Simulation summary

formula	symmetry	system	measured	method	remark	result
Zr<sub>3</sub>CoBi	P2<sub>1</sub>/m, #11	(0 0 1) surface plane, 13.9 Å thick	-	DFT-PBEsol	-	work function φ 3.38 eV
zeta′-Au<sub>5</sub>Sn	-	bismuth on the tin site, 1 of 4 replaced	-	MACE-MPA-0 (machine-learned potential)	-	substitutional energy 0.38 eV
MoCrC<sub>2</sub>	P-3m1, #164	neutral carbon vacancy (site 1 of 2), 32-atom host supercell	-	DFT-PBEsol	-	electronic density of states near the Fermi level (within about 0.4 eV) 0.513 states/eV per atom
MgY<sub>2</sub>Sn<sub>9</sub>	P4/mmm, #123	neutral hydrogen at an interstitial site, 24-atom cell, μ<sub>i</sub> = μ<sub>i</sub>(pure element)	-	DFT-PBEsol	-	formation energy E<sub>f</sub> 0.57 eV
LaNi<sub>6</sub>Ge<sub>4</sub>	P-6m2, #187	neutral germanium vacancy (10-fold site), 33-atom cell, μ<sub>i</sub> = μ<sub>i</sub>(pure element)	-	DFT-r2SCAN	-	formation energy E<sub>f</sub> 2.04 eV
MgZn2Te3	C2221	(110) surface, 17.7 Å film	-	DFT-HSE06	-	calculated lowest direct bandgap 2.604 eV
CaPd<sub>6</sub>Sn<sub>6</sub>	C2/m, #12	antimony on the tin site (site 2 of 3), 1 of 12 replaced	-	r2SCAN+SOC	doubtful: it includes the strain energy of another functional's geometry	substitutional energy 0.28 eV
TiV<sub>2</sub>C<sub>2</sub>	R-3m, #166	(11-20) surface plane, 5.9 Å thick	-	DFT-r2SCAN	-	work function φ 3.56 eV
TiPt<sub>2</sub>Zn<sub>2</sub>	C2/m, #12	(1 1 0) surface plane, 9.8 Å thick	-	SevenNet-l3i5 (machine-learned potential)	-	surface energy γ 1.70 J m-2
RhNi<sub>3</sub>	I4/mmm, #139	(1 0 0) surface plane, 3.5 Å thick	-	DFT-HSE06	doubtful: it includes the strain energy of another functional's geometry	surface energy γ 1.76 J m-2
titanium monoselenide	-	slab cut parallel to the (11-20) plane, around 8 Å in thickness	-	rev-vdW-DF2	-	electronic density of states near the Fermi level (within about 0.2 eV) 0.815 states/eV per atom
MnP-type IrSi	Pnma	(010) surface, 9.7 Å film	IrSi (Pnma): work function 5.08 eV (photoemission in UHV)	DFT (LDA)	-	work function φ 4.91 eV
In<sub>8</sub>TeS<sub>2</sub>Se<sub>5</sub>	Pm, #6	two-dimensional crystal, 2-layer-thick film	-	MACE-MPA-0+D3(BJ) (machine-learned potential)	-	cleavage energy 0.29 J m-2
SbSe<sub>2</sub>	P-3m1, #164	two-dimensional crystal, 5-layer-thick film	-	vdW-DF2	-	electronic density of states near the Fermi level (within about 0.2 eV) 0.808 states/eV per atom
Ti2Ru3Sb2	R3m	Bi substituting for Sb (11-fold site), 1 in 14	-	DFT-PBEsol	-	substitutional energy 1.06 eV
Mg<sub>6</sub>GaSn	P4/mmm, #123	neutral carbon at an interstitial site, 32-atom cell, μ<sub>i</sub> = μ<sub>i</sub>(pure element)	-	DFT (LDA)	-	formation energy E<sub>f</sub> 0.67 eV
InAl4Sb5	I-4m2	neutral Al-on-Sb antisite (site 3 of 3), 30-atom cell, from the pure elements	-	SOGGA	doubtful: it includes the strain energy of another functional's geometry	formation energy E<sub>f</sub> 2.67 eV
HfPdCuGa	F-43m, #216	(1 1 0) surface plane, 6.6 Å thick	-	DFT-r2SCAN	-	work function φ 4.28 eV
W3ReS2Se6	Pm	Ta substituting for W (site 2 of 3), 1 in 6	-	r2SCAN+D3(BJ)	-	a-axis length 5.676 Å; b-axis lattice constant 3.293 Å; cell parameter along the c axis 12.60 Å; ⟨d<sub>NN</sub>⟩ (dopant site, 6-fold coordination) 2.504 Å; ΔV/V (per-atom volumes) -0.733 %
FrCrSe<sub>2</sub>	-	slab cut parallel to the (11-20) plane, around 8 Å in thickness, indices relative to the ordered structure's axes, outermost Fr exchanged for Na	-	DFT-HSE06	-	total magnetic moment per atom 0.75 Bohr magnetons per atom
ZrNiSi	I4/mmm	-	-	vdW-DF-C09	-	calculated band gap 0.00 eV
Mn4NiAuN2	P-6m2	(11-20) surface, 4.2 Å film	-	HSEsol	-	electronic density of states near the Fermi level (within about 0.2 eV) 0.194 states/eV per atom; spin polarisation near the Fermi level 27.32 %; highest spin moment of any atom 3.714 Bohr magnetons
Ti<sub>2</sub>As	P31m, #157	neutral titanium vacancy (12-fold site), 54-atom host supercell	-	DFT-HSE06	-	electronic density of states near the Fermi level (within about 0.4 eV) 0.504 states/eV per atom
černýite (CCdTS)	-	germanium on the cadmium site, 1 of 4 replaced	-	DFT-r2SCAN	-	median ħω of optical transitions 4.169 eV